First-principles data

ReW2O9 in Cmmm, point defect P_O (site 1 of 4), 1 in 18 by PBEsol -> density of states within about 0.4 eV of the Fermi level 0.076 states/eV per atom
AgBiS2 (silver bismuth sulphide) in R-3m, (11-20) facet, 6.2 Å film by HSE06 -> calculated smallest direct gap 1.290 eV
Ti3Sr2BaO9 in P3m1 by MACE-MPA-0 (machine-learned potential) -> energy of formation -3.27 eV per atom
2H-tungsten(IV) selenide, point defect Sb_W, 1 in 8 by PBE (remark: doubtful) -> net spin moment of the cell 0.488 μB, largest spin moment on one atom 0.143 μB
RuCo2 in P-3m1, (0001) surface, 6.1 Å film by SevenNet-l3i5 (machine-learned potential) (remark: not the ground state) -> surface energy 3.93 J/m²
vulcanite cupric telluride by LDA (VWN) -> density of states within about 0.2 eV of the Fermi level 0.398 states/eV per atom, mean Fermi velocity 6.631 10⁵ m/s
WSSe in R3m, ultrathin sheet, 2 layers by LDA (remark: doubtful) -> electron affinity 3.54 eV
ferroelectric LiTaO3 in R3c, (11-20) surface, 7.7 Å film by PW91 -> calculated band gap 2.96 eV [lab value: bulk LiTaO3 (R3c): band gap 4.8 eV (powder, UV-vis diffuse reflectance)]
InS in P63/mmc, sheet, 2 layers by PBE+D3(BJ)+SOC -> calculated band gap 1.38 eV [lab value: bulk InS (Pnnm): band gap 1.9 eV (single crystal, 300 K, optical measurements)]
CsCl-type cobalt monosilicide, (110) facet, 11.7 Å film by vdW-DF -> work function 4.74 eV [lab value: CoSi (P213): work function 4.87 eV (polycrystal)]
FeSe in P4/nmm, sheet, 2 layers by PBEsol (remark: doubtful) -> work function 4.38 eV [lab value: FeSe (P4/nmm): work function 5.05 eV (on the (001) face, by laser photoemission, on a cleaved crystal)]
ZnO in F-43m by HSE06@PBE -> calculated band gap 2.45 eV [lab value: band gap 3.27 eV (zinc blende)]